First-principles data

crystal, symmetry, system, functional, result, lab value
intermetallic Sc₂Hg₃In₃, Pmmm, -, r2SCAN meta-GGA, crystallographic density D_x 9.83 g cm⁻³; E_hull (compound itself excluded from the hull) 4 meV per atom; cohesive energy 2.43 eV/atom; N(E_F) 0.52 per eV per atom, -
hafnium gallium carbide (Hf₂GaC), P6₃/mmc, -, r2SCAN meta-GGA, charge-current spin polarization P_j (majority spin positive) 0.00 %; minimum directional plasma frequency 2.07 eV; largest principal plasma frequency 5.00 eV; resistivity scaling figure of merit ρ_0 × λ 18.5 10⁻¹⁶ Ω m²; ρ × λ (best axis) 13.7 10⁻¹⁶ Ω m²; ρλ figure of merit along the least favorable axis 62.8 10⁻¹⁶ Ω m², -
silver magnesium manganese oxide (Ag₂MgMnO₄), P2/m, -, HSE06 hybrid DFT, theoretical smallest direct gap 2.31 eV, -
YVO4, I41/amd, temperature: 300, r2SCAN+U, "r2SCAN+U Boltzmann-transport lattice thermal conductivity κ_l along the highest-κ direction at 300 K 11.54 W m⁻¹ K⁻¹; r2SCAN+U BTE mean phonon thermal conductivity at 300 K neglecting phonon-isotope scattering 9.33 W m⁻¹ K⁻¹; 4-phonon to total scattering rate ratio τ_4ph⁻¹/τ_tot⁻¹ for heat-carrying modes (phonon BTE, r2SCAN+U, 300 K) 7.0 %; mean free path at which the normalized cumulative κ_ph reaches 0.5 at 300 K in r²SCAN+U BTE calculations 24.5 nm; κ_ph,a (300 K, r2SCAN+U BTE) 8.20 W m⁻¹ K⁻¹; b-axis lattice thermal conductivity κ_l at T = 300 K from Boltzmann transport theory at the r²SCAN+U level 8.20 W m⁻¹ K⁻¹", "thermal conductivity = 8.9 W/(m K) (in the basal plane, 295 K, quasi-one-dimensional flash method)"
ordered ZnTe₀.₇₅S₀.₂₅, P4̄3m, -, "at 0 K, r2SCAN+rVV10", maximum r_ij^S 3.30 pm/V; clamped n³r along the optimal direction 65.3 pm/V; maximum clamped n³r/ε (ε along the applied field) 6.41 pm/V, -
Y4BiTe7, P-4m2, -, r2SCAN+rVV10, volume 29.0 Å^3/atom, -
La2O2Te, P-3m1, -, r2SCAN meta-GGA, ΔH_f -3.20 eV/atom, -
strontium copper oxide (SrCu₂O₄), I4₁/amd, -, r2SCAN+U, theoretical band gap 1.23 eV, -